compound	space group	case	functional	computed bandgap [eV]	lab value
AsCd2Cs4Mg2Sb3	Fmm2	pressure: 1.5 GPa	PBE0	1.53	-
Hg2BiSbO6	R-3	-	PBEsol	1.35	-
C10H8BrN3O2	P2_1/m	ε_biax = +1% in the (001) plane	HSE06+D3(BJ)	3.36	-
h-tungsten(VI) oxide	P6/mmm	[1-100], [0001] shear strain component = +3.38%	GW (G₀W₀@PBEsol)	1.33	WO3 (P6/mmm): band gap 2.81 eV (nanostructure, UV-vis diffuse reflectance)
CsNa2AsO4	I-42m	-	HSE06	5.18	-
SeTe2Ti3	C2/m	-	rev-vdW-DF2	0.00	-
Ag2Au3MgSr	C2	lattice fixed to that of CaMgAg2Au3	PBEsol	0.00	-
ScIrTiSi2	C2/m	-	PBEsol	0.00	-